Computed values

## CoHfGe [Pnma]
r2SCAN results
volume: 15.1 Å³ per atom

## TlKBr4 [Pnna]
HSE06 results
volume: 39.1 Å³ per atom

## Cs2IrOCl5 [I4mm]
r2SCAN results
volume: 29.9 Å³ per atom

## BaZnO2 [P3121]
r2SCAN results
volume: 16.8 Å³ per atom
experiment: volume 17.00 Å³/atom (diffraction)